Simulation summary

Calculations on MgPb$_{3}$Sn$_{2}$Te$_{6}$ (P3m1, #156) with TASK yield a conduction-band effective mass of 0.18 m₀. Calculations on Ca4Sn2TeSe5 (C2/m) with r2SCAN meta-GGA yield a unit-cell parameter a of 22.32 Å, a b-axis length of 4.278 Å, a cell parameter along the c axis of 7.428 Å, a volumetric mass density of 4.568 g/cm³, an avg. NN distance r$_{NN}$ of 2.983 Å and a cell angle beta (conventional cell) of 109.4 degrees. With r2SCAN meta-GGA, we obtain for In2GaBP3Sb (Amm2) a ΔE$_{f}$ of -0.1 eV per atom. With HSE06+BSE, we obtain for coesite (SiO$_{2}$) a lowest direct exciton binding energy of 1.016 eV and a refractive index n at 589 nm with electron-hole interaction of 1.644. As measured, it has a refractive index of 1.599 (coesite, monoclinic, at 589 nm). As measured, SiO2 (α-quartz, P3121) has an exciton binding energy of 0.6 eV (single crystal, approximate, absorption edge minus first exciton peak). Calculations on AuAg$_{2}$Sn (P4/mmm, #123) with HSE12+SOC (remark: without LO-TO splitting) yield a top zone-centre optical mode of 140 cm^-1. Calculations on cotunnite-type MgH$_{2}$ with HSE06+BSE yield a lowest direct exciton binding energy of 0.360 eV and a refractive index n at 589 nm with electron-hole interaction of 2.495. Experimentally, MgH2 (P42/mnm) has a refractive index of 1.95 (at 589 nm, middle principal value). Calculations on Cu$_{2}$PbO$_{2}$ (C2/c, #15) with r2SCAN meta-GGA yield a unit-cell parameter a of 8.123 Å, a b-axis length of 8.350 Å, a cell parameter along the c axis of 6.010 Å, a volumetric mass density of 8.092 g/cm³, an avg. NN distance r$_{NN}$ of 1.929 Å and a cell angle beta (conventional cell) of 132.5 degrees. Experiment gives Cu2PbO2 (C2/c) a = 8.223, b = 8.289, c = 6.015 Å (diffraction, on the paper's own axes). With M11, we obtain for TiPtSi (F-43m, #216) a calculated E$_{gap}$ of 6.2 eV.